Calculated properties

compound & symmetry & theory & remark & net moment [μB per atom] & experimental value \\
\hline
C14 Laves phase Fe$_2$Ta & - & PBE+D3 & - & 0.15 & - \\
CrSi & P213 & vdW-DF3-opt2 & - & 0.00 & - \\
lacunar spinel Mo$_4$GaS$_8$ & #216 & revTPSS & - & 0.08 & - \\
Mn$_2$BaP$_2$ & #139 & SCAN & in its own antiferromagnetic order & 0.00 & - \\
orthorhombic CrB & - & hybrid DFT (HSE06) & in its own antiferromagnetic order & 0.00 & - \\
312 MAX phase Ti$_3$GeC$_2$ & - & vdW-DF3-opt2 & - & 0.00 & - \\
beta-MnS & #216 & optB86b-vdW & in its own antiferromagnetic order & 0.00 & - \\
EuCd2P2 & P-3m1 & DFT (PBEsol) & - & 1.40 & saturation moment per atom 1.38 μB (trigonal CaAl2Si2-type, 1.8 K, magnetometry) \\
D03 GaFe$_3$ & - & OFR2 & - & 1.59 & - \\
NiLa$_3$ & #62 & B3LYP & - & 0.00 & - \\
Ta$_2$NiBa$_3$O$_9$ & #164 & BLYP & in its own antiferromagnetic order & 0.00 & - \\
Pd2HfGa & Fm-3m & DFT (PBEsol) & - & 0.00 & - \\
V$_2$GeC & #194 & r2SCAN+D4 & - & 0.00 & - \\
Mn$_2$BaAs$_2$ & #139 & revTPSS & in its own antiferromagnetic order & 0.00 & - \\
β-MnB & - & r2SCAN+D3 & - & 1.03 & saturation moment per atom 0.96 μB (0 K) \\
MoPt2-type VPt2 & Immm & r2SCAN+rVV10 & in its own antiferromagnetic order & 0.00 & - \\
SnVRh$_2$ & #139 & rev-vdW-DF2 & - & 0.30 & - \\
MnRu$_2$Ge & #225 & revTPSS & in its own antiferromagnetic order & 0.00 & - \\
β′-AlTiNi$_2$ & - & optB86b-vdW & - & 0.00 & - \\
trirutile Ta$_2$CoO$_6$ & - & PBE+D3 & D3 may have made this false; in its own antiferromagnetic order & 0.00 & - \\
siderite (FeCO$_3$) & #167 & r2SCAN+U & in its own antiferromagnetic order & 0.00 & - \\
spinel V$_2$MnO$_4$ & - & hybrid DFT (HSE06) & - & 0.43 & saturation moment per atom 0.3 μB (spinel) \\
EuLiPSe$_4$ & #40 & vdW-DF3-opt2 & in its own antiferromagnetic order & 0.00 & - \\
Ir$_2$EuSi$_2$ & #139 & B3LYP & - & 1.39 & - \\
green phase BaCuHo$_2$O$_5$ & - & revPBE & in its own antiferromagnetic order; 4f moments left out & 0.00 & - \\
β-tungsten oxide (W$_{10}$O$_{29}$) & - & vdW-DF-cx & - & 0.00 & - \\
delta-VN & - & optB86b-vdW & - & 0.00 & - \\
Ru$_3$Ba$_4$O$_{10}$ & #64 & r2SCAN+rVV10 & in its own antiferromagnetic order & 0.00 & - \\
Pt & Fm-3m & PBE0 & - & 0.53 & - \\
B2 IrLu & #221 & rVV10 & - & 0.00 & - \\
Fe2TiO4 & Imma & DFT (LDA) & - & 0.08 & Fe2TiO4 (spinel, Fd-3m): saturation moment per atom 0.0514 μB \\
CoLuC$_2$ & #38 & OFR2 & - & 0.00 & - \\